## L12 CrNi3
PBEsol results
net spin moment: 0.5 μB per atom

## tetragonal intermetallic MnCo7 [P4/mmm]
PBEsol results
net spin moment: 1.2 μB per atom

## tetragonal silver cadmium vanadium telluride Ag2CdVTe4 [I-42m], -1% uniaxial strain along [001]
PBEsol results
net spin moment: 0.1 μB per atom

## tetragonal intermetallic NiCo2Pd [P4mm]
vdW-DF-cx results
net spin moment: 1.1 μB per atom

## monoclinic silver manganese oxide AgMnO2 [C2/m], -2% biaxial strain in the (100) plane
HISS results
remark: not the ground state
net spin moment: 1.0 μB per atom

## Mg3MnSe2Te2 [R3m]
PBEsol results
remark: not the ground state
net spin moment: 0.6 μB per atom

## HfZr2VN4 [Pmmm]
r2SCAN results
net spin moment: 0.3 μB per atom

## orthorhombic iron cobalt nickel germanide Fe3CoNi2Ge2 [Fmmm]
PBEsol results
net spin moment: 0.9 μB per atom

## orthorhombic PrFe2SiGe [Cmcm]
PBEsol+SOC results
net spin moment: 0.3 μB per atom

## Fe2CoPt2Ni [P4mm]
PBEsol+SOC results
net spin moment: 1.5 μB per atom

## monoclinic vanadium chromium niobium carbide VCrNbC3 [C2]
r2SCAN results
net spin moment: 0.4 μB per atom

## trigonal tungsten hafnium titanium oxide WHfTiO6 [P312]
rMS-RPBEl results
net spin moment: 0.2 μB per atom

## trigonal intermetallic SrMn2Bi2 [P-3m1], on the lattice of CaMn2Bi2
SCAN results
net spin moment: 2.0 μB per atom

## trigonal strontium europium copper arsenide SrEuCu2As2 [P-3m1], on the lattice of SrCaCu2As2
optB86b-vdW+U results
net spin moment: 1.2 μB per atom

## hexagonal titanium cobalt germanide TiCoGe [P-62m], +3.6% biaxial strain in the (0001) plane
PBEsol+SOC results
net spin moment: 0.2 μB per atom

## tetragonal intermetallic MoRh2Al [I4/mmm]
PBEsol results
net spin moment: 0.1 μB per atom

## D022 VPd3 [I4/mmm], +1% biaxial strain in the (001) plane
PBEsol results
net spin moment: 0.1 μB per atom

## VRhSb [F-43m], at 2.5 GPa
LDA results
net spin moment: 0.3 μB per atom

## tetragonal intermetallic MoVFeAl [P4mm]
PBEsol results
net spin moment: 0.6 μB per atom

## monoclinic cesium vanadium sulfide CsVS2 [C2/c], on the lattice of CsVSe2
vdW-DF-cx results
net spin moment: 0.2 μB per atom

## rhombohedral Cu2InSbO6 [R3]
r2SCAN results
net spin moment: 0.2 μB per atom

## cubic chromium iron cobalt silicide CrFeCoSi [F-43m]
BEEF-vdW results
net spin moment: 0.8 μB per atom
expt.: CrFeCoSi (alloy, Fm-3m): saturation moment per atom 0.705 μB (saturation magnetization)

## rhombohedral V2SSeTe2 [R3m], on the lattice of Zr2SSeTe2
LDA results
net spin moment: 0.3 μB per atom

## LaOsH6 [R-3m]
PBEsol results
net spin moment: 0.1 μB per atom

## L12 Mn3Ge [Pm-3m], +2.4% uniaxial strain along [001]
PBEsol results
net spin moment: 1.3 μB per atom
expt.: unstrained Mn3Ge (D0_22, I4/mmm): saturation moment per atom 0.23 μB (298 K, composition Mn3.4Ge)

## Fe3Se4 [Fd-3m], at 5 GPa
HSE06 results
remark: doubtful: the cell isn't fully relaxed
net spin moment: 1.7 μB per atom
expt.: Fe3Se4 (ordered NiAs type, C2/m) at ambient pressure: saturation moment per atom 0.0986 μB

## tetragonal intermetallic NiAu [P4/nmm], at 4 GPa
PBEsol results
net spin moment: 0.2 μB per atom

## tetragonal gadolinium zirconium oxide Gd3ZrO [P-4m2]
LDA (VWN) results
net spin moment: 0.0 μB per atom

## tetragonal manganese zinc telluride MnZn3Te4 [P-42m], +0.8% biaxial strain in the (110) plane
r2SCAN results
net spin moment: 0.0 μB per atom

## tetragonal intermetallic FeRh2In [P4/mmm], at 6 GPa
TASK results
net spin moment: 1.2 μB per atom

## monoclinic zirconium vanadium nitride Zr2VN3 [C2/m]
PBEsol results
net spin moment: 0.2 μB per atom

## trigonal lithium ruthenium fluoride LiRuF6 [P312], +2.4% biaxial strain in the (0001) plane, other dimensions held
PBEsol results
net spin moment: 0.4 μB per atom